Simulation summary

At the SCAN level, YAlO3 [R32] (-3% uniaxial strain along [0001]) shows a volume of 11 Å3/atom. Experimentally, unstrained YAlO3 (P63/mmc) has a volume of 12.34 Å³/atom (diffraction).